Calculated properties

Within r²SCAN, In<sub>2</sub>ThO<sub>4</sub> (indium thorium oxide) [P4/mmm] is found to have a volume of 16.9 Å³/atom. Within r²SCAN, antiperovskite Sc<sub>3</sub>InB is found to have a volume of 20.5 Å³/atom. In experiments on Sc3InB (Pm-3m), the volume is 18.96 Å³/atom (diffraction). Dy<sub>2</sub>ScAlO<sub>6</sub> (dysprosium scandium aluminum oxide) [P2<sub>1</sub>/c] was studied in r2SCAN+rVV10, where its volume equals 11.1 Å³/atom. Ta6AlSn [Pm-3] was studied in r²SCAN, where its volume equals 18.0 Å³/atom. Within r2SCAN+rVV10, Sb4Te5Se [R-3m] is found to have a volume of 32.0 Å³/atom. SiB<sub>6</sub> [R-3m] was studied in GGA-PBEsol, where its volume equals 9.2 Å³/atom. Measurements on SiB6 (Pm-3m) find a volume of 10.06 Å³/atom (diffraction). Ta<sub>4</sub>C<sub>3</sub> (tantalum carbide) [R3m] was studied in r²SCAN, where its volume equals 12.3 Å³/atom. V<sub>3</sub>N (vanadium nitride) [R-3c] was studied in r²SCAN, where its volume equals 11.3 Å³/atom. rhombohedral PbNb<sub>2</sub>O<sub>6</sub> [R3m] was studied in r²SCAN, where its volume equals 13.8 Å³/atom. Measurements on it find a volume of 13.62 Å³/atom (diffraction). InS (indium sulfide) [R3m] was studied in r2SCAN+rVV10, where its volume equals 26.3 Å³/atom. In experiments on InS (Pnnm), the volume is 23.29 Å³/atom (diffraction). Within GGA-PBEsol, PdBi<sub>2</sub> intermetallic [Fm-3m] is found to have a volume of 25.6 Å³/atom. In the lab, PdBi2 (I4/mmm) shows a volume of 24.46 Å³/atom (diffraction). ScZr<sub>2</sub>Pt<sub>2</sub>AgSn<sub>3</sub> [Imm2] was studied in HSEsol, where its volume equals 21.2 Å³/atom. alpha-Li<sub>3</sub>N was studied in r²SCAN, where its volume equals 11.0 Å³/atom. When Li3N (P6/mmm) is measured, the volume is 11.36 Å³/atom (diffraction). FeGaN<sub>2</sub> (iron gallium nitride) [Pna2<sub>1</sub>] was studied in r²SCAN, where its volume equals 11.4 Å³/atom. Ag<sub>3</sub>Zn<sub>5</sub>Al<sub>3</sub> intermetallic [P3m1] was studied in r²SCAN, where its volume equals 15.6 Å³/atom. TiSnO<sub>4</sub> (titanium tin oxide) [Cmm2] was studied in r²SCAN, where its volume equals 11.3 Å³/atom. Within r2SCAN+rVV10, Si<sub>3</sub>(BO<sub>3</sub>)<sub>4</sub> [F-43c] is found to have a volume of 14.9 Å³/atom. Within r²SCAN, Tl3MoF6 [I4/m] is found to have a volume of 19.1 Å³/atom. Li<sub>5</sub>Nb<sub>5</sub>Rh<sub>5</sub>Tl<sub>2</sub>In<sub>3</sub> [R3m] was studied in r2SCAN+rVV10, where its volume equals 15.7 Å³/atom. K<sub>2</sub>RuO<sub>2</sub> (potassium ruthenium oxide) [I4/mmm] was studied in HSE06+D3, where its volume equals 20.8 Å³/atom. Within r²SCAN, KAgSnS<sub>3</sub> (potassium silver tin sulfide) [Pc] is found to have a volume of 27.6 Å³/atom. Within r²SCAN, Cu<sub>2</sub>SiO<sub>3</sub> [Cmc2<sub>1</sub>] is found to have a volume of 11.9 Å³/atom. Within r²SCAN, Ba<sub>3</sub>SnS (barium tin sulfide) [Cmcm] is found to have a volume of 41.3 Å³/atom. Within r2SCAN+D4, Pt<sub>5</sub>AlTe<sub>2</sub> (platinum aluminum telluride) [I4/mmm] is found to have a volume of 19.4 Å³/atom. Ba<sub>6</sub>V<sub>4</sub>SeS<sub>15</sub> [Cc] was studied in r²SCAN, where its volume equals 29.4 Å³/atom. Within r2SCAN+rVV10, ZnIr<sub>2</sub>Se<sub>4</sub> (zinc iridium selenide) [Fd-3m] is found to have a volume of 20.4 Å³/atom. LiMgAg<sub>6</sub> intermetallic [Fm-3m] was studied in r²SCAN, where its volume equals 17.0 Å³/atom. Within HSEsol, Ag<sub>3</sub>Sn<sub>3</sub>Ge<sub>2</sub>Sb<sub>6</sub> [I-43m] is found to have a volume of 28.3 Å³/atom. GaTeI [Pmn2<sub>1</sub>] was studied in HSE06+D3, where its volume equals 33.1 Å³/atom. Within r²SCAN, Na<sub>4</sub>TeO<sub>5</sub> [I4/m] is found to have a volume of 12.5 Å³/atom. As measured, Na4TeO5 (P-1) has a volume of 11.88 Å³/atom (diffraction). Within HSE, Pb<sub>2</sub>ZrTiO<sub>6</sub> (lead zirconium titanium oxide) [P4mm] is found to have a volume of 13.8 Å³/atom. LiIn<sub>2</sub>GeAs [R3m] was studied in r2SCAN+rVV10, where its volume equals 23.8 Å³/atom.